## HfSiSe in P4/nmm
r2SCAN results
ρph(300 K) along the most conductive axis: 10.27 micro-ohm cm
maximum-to-minimum directional resistivity ratio: 10.76
r2SCAN electron-phonon resistivity at 77 K in the Ziman approximation: 1.93 micro-ohm cm
r2SCAN phonon-limited TCR at room temperature: 0.39 % per K
τ_Drude (300 K, r2SCAN): 26.9 fs
ħω_p (r²SCAN): 3.51 eV

## BaPdAs in P-6m2
r2SCAN+rVV10 results
net spin moment: 0.00 μ_B/atom

## Li2CaSnS4 in I-42m
r2SCAN results
static dielectric constant: 12.0

## Na2BaAs2 in I4/mmm, temperature: 600
PET-OMat, anharmonic (SCPH), on a structure that the potential relaxed and DFT didn't results
lowest static phonon frequency in the supercell at 600 K (SCPH, machine-learned potential): 26 cm-1
static ω of the softest cell-doubling phonon (T = 600 K, SCPH, ML potential): 41 cm-1
static-limit frequency of the softest q = 0 optical phonon at 600 K from SCPH with a machine-learned force field: 63 cm-1
anharmonicity score σ^A with quantum zero-point fluctuations at 600 K from SCPH using an MLIP: 0.43
volume at 600 K from SCPH with a machine-learned potential: 29.25 Å³/atom
SCPH phonon free energy at 600 K using a machine learning interatomic potential: -212.5 meV atom⁻¹

## delta-tantalum mononitride
r2SCAN results
volumetric mass density: 15.24 g cm⁻³
energy relative to competing phases: 397 meV atom⁻¹
cohesive energy: 7.33 eV per atom
DOS at EF: 0.37 per eV per atom
measured: density = 15.6 g/cm³ (δ, fcc); TaN (hexagonal, P-62m): cohesive energy = 7.8 eV per atom (atomization enthalpy at 298 K, thermochemical cycle)

## xenotime YPO4 in I41/amd
PBEsol, Reuss's bound at 300 K results
PBEsol Reuss bulk modulus KR at room temperature: 134.9 GPa
measured: bulk modulus = 149 GPa (zircon, 300 K, synchrotron powder XRD)

## HfMo8Ga in R-3m, compare: mixture
PBE results
Eg (PBE): 0.00 eV

## LiRh3H8 in Pm-3m
PBEsol results
ΔEf: -0.20 eV per atom

## strontium dihydroxide (Sr(OH)2) in Pnma
optB86b-vdW results
volumetric mass density: 3.50 g cm⁻³
energy relative to competing phases: -46 meV atom⁻¹

## KAg3S2 in P-3m1
r2SCAN+rVV10 results
net spin moment: 0.00 μ_B/atom

## ThRh3Ga2 in P6/mmm
r2SCAN+rVV10 results
ΔEf: -0.88 eV per atom

## CsCuHfS3 in Cmcm
r2SCAN, of the electrons alone, at long wavelengths results
Δn: 0.670

## PbBiTe4 in P2/m
r2SCAN+rVV10 results
average volume per atom: 33.7 Å³/atom

## Cs3VSe4 in I-43m
r2SCAN's bands with HSE06's correction to the gap (with spin-orbit coupling) results
calculated bandgap including spin-orbit coupling (negative if the bands overlap): 2.27 eV

## BaAuGa in P63/mmc
r2SCAN results
maximum atomic magnetic moment μ_max: 0.08 μ_B
μ_0M_s: 0.06 T
magnitude of the spin polarisation of the Fermi-level density of states: 38 %
magnetic energy difference ΔE = E_other − EFM (lowest-energy other order): 4.7 meV per magnetic atom

## NaPt2H6 in P4/mmm
r2SCAN results
average volume per atom: 9.5 Å³/atom

## SrZnSnSe4 in Ama2
r2SCAN+rVV10 results
ΔEf: -1.09 eV per atom

## YNi4B4 in P42/n
r2SCAN results
net spin moment: 0.00 μ_B/atom

## Ti6HgIn in Pm-3
r2SCAN results
average volume per atom: 17.6 Å³/atom

## Cs2SrTa2O7 in P-1
r2SCAN results
ΔEf: -2.84 eV per atom

## Cs2Au2Hg in Cm
optB86b-vdW results
net spin moment: 0.00 μ_B/atom

## sodium tetrahydrogallate (NaGaH4) in Cmcm
r2SCAN results
net spin moment: 0.00 μ_B/atom

## lithium hexachloroniobate (LiNbCl6) in R-3
HSE06 results
calculated Eg (direct): 3.24 eV

## TiCuP in Pnma
anisotropic Eliashberg theory in r2SCAN results
Tc (anisotropic Eliashberg, r2SCAN): 0.0 K

## NaIn3 in Pm-3m
r2SCAN results
lowest principal value of ρe-ph at room temperature from the r2SCAN functional: 11.78 micro-ohm cm
r2SCAN electrical resistivity anisotropy ratio (max/min): 1
r2SCAN electron-phonon resistivity at 77 K in the Ziman approximation: 2.68 micro-ohm cm
r2SCAN phonon-limited TCR at room temperature: 0.34 % per K
τ_Drude (300 K, r2SCAN): 5.6 fs
ħω_p (r²SCAN): 8.62 eV

## SrOs2Si2 in I4/mmm
PBE results
net spin moment: 0.00 μ_B/atom

## BaZnTh2N4 in R-3m
r2SCAN+rVV10 results
maximum atomic magnetic moment μ_max: 0.17 μ_B
μ_0M_s: 0.06 T
magnitude of the spin polarisation of the Fermi-level density of states: 57 %
magnetic energy difference ΔE = E_other − EFM (lowest-energy other order): 12.9 meV per magnetic atom

## KHg2 in Imma
phonons alone in PBEsol, at 300 K results
electron mean free path at room temperature: 4.4 nm

## Hg2SnCl6 in P1
r2SCAN+rVV10 results
ΔEf: -0.97 eV per atom

## Na3AuTe2 in R-3c
r2SCAN+rVV10 results
average volume per atom: 30.4 Å³/atom

## caesium selenide (Cs2Se) in Fm-3m
r2SCAN+rVV10 results
average volume per atom: 48.5 Å³/atom

## selenium(IV) oxide (SeO2) in P41212
r2SCAN+rVV10 results
maximum zone-center phonon frequency without the nonanalytic correction: 853 cm-1